First-principles data

Q: What does GFN1-xTB (tight binding) give for B1 PbSe (at p = 4 GPa)?
A: The V/N is 25.0 Å^3/atom.
When PbSe (Fm-3m) at ambient pressure is measured, the volume is 28.71 Å³/atom (diffraction).

Task: estimate the DFT (PBEsol) result for BaCaGe2O6 (#123).
Answer: ρ 6.171 g/cm^3, mean NN distance 2.053 Å, length of lattice vector a 3.839 Å, unit cell dimension c 7.644 Å and average nearest-neighbor distance at the 6-coordinate Ge site 1.917 Å

Q: What does PBE+D3(BJ) give for In2SeS (R3m)?
A: The ΔE_f is -0.53 eV atom⁻¹.

Q: What does PBE+D3(BJ) give for Sn2S2SeTe (P3m1) (-0.75% biaxial strain in the (0001) plane)?
A: The V/N is 25.1 Å^3/atom.

Task: estimate the r2SCAN meta-GGA result for Ba2YCu3O8 (#123).
Answer: length of lattice vector a 3.886 Å, unit cell dimension c 11.43 Å, ρ 6.563 g/cm^3, mean NN distance 2.106 Å, shortest Ba nearest-neighbour distance 2.747 Å and distance from barium to the furthest atom in its first coordination sphere 2.748 Å

Task: estimate the PBE+D3(BJ) result for SnPtS4 (C2/m).
Answer: frequency of the lowest Γ-point optical mode (negative values denote imaginary frequencies) 94.73 cm-1

Task: estimate the DFT (PBE) result for Pt (Fm-3m).
Answer: K_0 245 GPa
When Pt (Fm-3m) is measured, the bulk modulus is 282.7 GPa (fcc, 298 K, derived from single-crystal elastic constants).

Task: estimate the DFT (PBE) result for monoclinic InGaO3 (C2/m) (at 5 GPa) (remark: doubtful).
Answer: hole conductivity effective mass (directional harmonic mean) 1.880 m_0

Q: What does r2SCAN meta-GGA give for B2 MgAg?
A: The near-Fermi-level density of states (DOS, window half-width ≈ 0.2 eV) is 0.276 states/eV per atom and the mean Fermi velocity ⟨v_F⟩ is 13.34 10⁵ m/s.

Q: What does r2SCAN meta-GGA give for IrPt3Si4 (#6) (-2.4% biaxial strain parallel to (010))?
A: The V/N is 14.5 Å^3/atom.

Task: estimate the DFT (PBEsol) result for InTe (#140) (+3% biaxial strain parallel to (001)) (remark: without LO-TO splitting).
Answer: highest phonon wavenumber at q = 0 (without LO–TO splitting) 182 cm-1

Task: estimate the PET-OMat-S (machine-learned potential) result for In4Ga3N7 (#160) (remark: without LO-TO splitting).
Answer: highest phonon wavenumber at q = 0 (without LO–TO splitting) 643 cm-1

Q: What does PBE+D4 give for Al3As2Sb (#119)?
A: The ΔE_f is -0.28 eV atom⁻¹.

Q: What does PBE+D3(BJ)-ATM+SOC give for TiTa (#164)?
A: The ΔE_f is 0.15 eV atom⁻¹.

Task: estimate the DFT (PBE) result for TiFe3 (#123) (remark: doubtful).
Answer: magnetic moment 1.27 μB per atom

Q: What does MACE-MPA-0 (machine-learned potential) give for L12 Ni3Mn (Pm-3m) (+0.5% biaxial strain in the (111) plane)?
A: The ΔE vs. the undeformed cell is 0.703 meV/atom and the average in-plane normal stress (+ tensile, − compressive) is 1.946 GPa.

Task: estimate the DFT (PBE) result for rock-salt InN.
Answer: ρ 8.198 g/cm^3, mean NN distance 2.354 Å, length of lattice vector a 4.708 Å and average nearest-neighbor distance at the 6-coordinate N site 2.354 Å
Experiment gives InN (wurtzite, P63mc) a density of 6810 kg/m³ (300 K).

Task: estimate the PBE+D4 result for InNaO (#123).
Answer: near-Fermi-level density of states (DOS, window half-width ≈ 0.2 eV) 0.220 states/eV per atom and mean Fermi velocity ⟨v_F⟩ 5.281 10⁵ m/s

Task: estimate the DFT (PBEsol) result for FeAlO3 (R32) (at 6 GPa).
Answer: V/N 8.9 Å^3/atom
Experimentally, FeAlO3 (Pna21) at ambient pressure has a volume of 9.85 Å³/atom (298 K, diffraction).

Q: What does PET-OMat-S (machine-learned potential) give for MgHgSeTe (P3m1)?
A: The K_0 is 37 GPa.

Task: estimate the HSE06 hybrid DFT result for rock-salt LiCl (#225) (+1% strain applied along the [111] axis).
Answer: calculated bandgap 7.57 eV
In the lab, unstrained LiCl (NaCl structure, Fm-3m) shows a band gap of 9.5 eV (approximate value).

Task: estimate the MACE-MPA-0 (machine-learned potential) result for LaAg2In (#225) (+2.25% biaxial strain parallel to (110)).
Answer: V/N 24.5 Å^3/atom
Experimentally, unstrained LaAg2In (Fm-3m) has a volume of 22.90 Å³/atom (diffraction).

Q: What does DFT (PBE) give for InAlPAs (#25) (-4.5% biaxial (001) strain at constant perpendicular cell length)?
A: The calculated direct gap E_g,dir is 1.499 eV.

Q: What does LDA (VWN) give for ordered In0.5Al0.5Sb (#8) (+1% biaxial strain parallel to (100))?
A: The calculated bandgap is 0.00 eV.

Task: estimate the DFT-LDA result for PtInAl (F-43m) (+3.6% biaxial strain in the (001) plane) (remark: without LO-TO splitting).
Answer: highest phonon wavenumber at q = 0 (without LO–TO splitting) 254 cm-1

Q: What does DFT (PBE) give for schiavinatoite (BNbO4) (+1.5% [110]/[001] shear strain)?
A: The effective mass of electrons is 5.78 m_0.

Task: estimate the r2SCAN meta-GGA result for TiTaC2 (#12) (+1.5% strain applied along the [001] axis).
Answer: near-Fermi-level density of states (DOS, window half-width ≈ 0.2 eV) 0.274 states/eV per atom, ΔE vs. the undeformed cell 3.778 meV/atom and tension-positive uniaxial stress 7.674 GPa

Q: What does PET-OMAD-S (machine-learned potential) give for LiAs (P63/mmc)?
A: The V/N is 15.9 Å^3/atom.
In experiments on LiAs (P21/c), the volume is 18.01 Å³/atom (diffraction).

Task: estimate the PBE0@PBE result for SrCaPt3O8 (R3m).
Answer: calculated bandgap 3.24 eV

Task: estimate the DFT (PBEsol) result for InSn (#194).
Answer: frequency of the lowest Γ-point optical mode (negative values denote imaginary frequencies) 75.99 cm-1

Task: estimate the DFT (PBE) result for ordered Hf0.25Zr0.75O2 (#25) (+2% biaxial strain parallel to (001)) (remark: doubtful).
Answer: hole conductivity effective mass (directional harmonic mean) 1.423 m_0

Q: What does DFT (PBE) give for RuTe2 (Pa-3)?
A: The K_0 is 113 GPa.